Computed values

L12 TiPt3 (No. 221), uniaxial strain ε = +2% along [111] by EAM (force field) → volume per atom 15.6 A^3/atom [measured: unstrained TiPt3 (Pm-3m): volume 14.80 Å³/atom (diffraction)]
Al4PAs2Sb (No. 111), uniaxial strain ε = +1.2% along [110] by r²SCAN → energy difference ΔE with respect to the unstrained lattice 1.166 meV per atom, uniaxial stress (tension positive) 1.308 GPa
Rb4HgP2 (R-3m) by GGA-PBEsol → elastic stiffness coefficient c13 7.70 GPa, elastic stiffness coefficient c33 38.33 GPa, elastic stiffness coefficient c44 5.27 GPa, ν_VRH 0.294, longitudinal wave velocity of the polycrystalline aggregate 2.663 km/s, transverse elastic wave velocity in the polycrystal 1.439 km/s
K3LuNb2O8 (P-3m1) by SCAN+rVV10 → volume per atom 16.7 A^3/atom
NbMnRuIr (F-43m), +0.5% biaxial strain in the (111) plane by HSE12s → electronic density of states near the Fermi level (within about 0.2 eV) 0.109 states/eV per atom, electron spin polarization in an energy window around EF -1.56 %, maximum spin magnetic moment on a single atom 4.418 Bohr magnetons, energy difference ΔE with respect to the unstrained lattice 1.076 meV per atom, mean in-plane stress (negative in compression) 2.322 GPa
Ga4AlN2Sb3 (R3m) by PET-MAD-S 1.6 (machine-learned potential) → softest optical mode frequency at q = 0 (negative if unstable) 32.29 cm^-1
Zr3GeO8 (No. 215) by r²SCAN (remark: doubtful) → harmonic mean of the directional hole effective masses 2.914 m₀
InAlO3 (No. 160) by MVS (remark: doubtful) → harmonic mean of the directional hole effective masses 1.523 m₀